Computed values

Formula; Symmetry; Case; measured; Method; Remark; Volume [Å³/atom]
Au2AlAsSe4; I-4; -; -; HSE06; -; 25.8
Mn2Fe3Ni2; I4mm; -; -; PBEsol; doubtful; 10.4
Cu3TeS3F; R3m; -; -; SevenNet-l3i5 (machine-learned potential); -; 18.8
Sc8ZrC6; R-3; at a pressure of 1.5 GPa; -; HSE06; -; 16.0
HfTi3O8; Cm; (001) plane strained biaxially by +2%; -; PET-OMat-S (machine-learned potential); -; 12.6
La2SiO5; C2/c; -; -; r²SCAN+SOC; -; 16.3
WIn8; I4/mmm; -; -; HSE06; -; 23.5
LaRhP; P63/mmc; -; -; vdW-DF3-opt2; -; 20.4
AgCu8; I4/mmm; -; -; GFN1-xTB (tight binding); -; 14.6
CaAg2Ge2; I4/mmm; -; volume = 20.49 Å³/atom (diffraction); TM; -; 19.8
Sn4Pb2STe5; P3m1; +1.5% uniaxial strain along [11-20]; -; r²SCAN; -; 32.6
Pb3Zn2S2Te3; Imm2; -; -; AM05; -; 33.5
Ca6Mg2CN; P4/mmm; at a pressure of 0.5 GPa; -; BLYP; -; 26.6
SnSi6C2Ge5; R3m; at a pressure of 1.5 GPa; -; PBEsol; -; 18.5
PbMnC2O6; R-3m; -; -; r²SCAN; -; 12.2
K7Au5Sb4O16; P2; -; -; PBEsol; -; 15.6
NiPbTeO6; P312; -; -; r²SCAN; -; 13.2
Ba2WAgO6; C2/m; -; -; PET-OMat-S (machine-learned potential); -; 15.4
CsCl-type CoSi; Pm-3m; [001] axis strained uniaxially by -0.8%; -; SevenNet-l3i5 (machine-learned potential); -; 10.8
Ca2FeO3Cl; P4/nmm; -; volume = 14.44 Å³/atom (diffraction); PBEsol; -; 13.9
Ti3Fe2Pd; P4/mmm; (001) plane strained biaxially by +3%; -; SG4; -; 13.7
CaB2F8; P-3m1; +0.8% biaxial strain in the (0001) plane; unstrained CaB2F8 (Pbca): volume = 12.56 Å³/atom (diffraction); rev-vdW-DF2; -; 12.5
SrLaCu2In12; I4/mmm; -; -; r²SCAN; -; 25.5
Sr3Ga2As4; C2/c; (100) plane strained biaxially by -0.8%; -; r²SCAN; -; 26.8
AgCuIn; P-6m2; at 3 GPa; -; PET-MAD-S 1.6 (machine-learned potential); -; 16.6
RuWO5; Amm2; +0.75% biaxial strain in the (100) plane; -; PBEsol; -; 13.0
BaAg2MnS4; I222; -; -; PBEsol; -; 21.5
NaRa2ReO6; Fm-3m; -; -; PET-MAD-S 1.6 (machine-learned potential); -; 15.0
Na2La2SbCl5; I4/mmm; at a pressure of 1 GPa; -; r²SCAN+D3(BJ); -; 32.2
CsRb2ReO4; I-4; -; -; PBEsol; -; 21.6
Ag2CdSiSeTe3; P1; P1 order with 42% unlike pairs; -; HSE06; -; 30.2
Ta3Ru; P4/mmm; (001) plane strained biaxially by +0.75%; -; r²SCAN; -; 17.0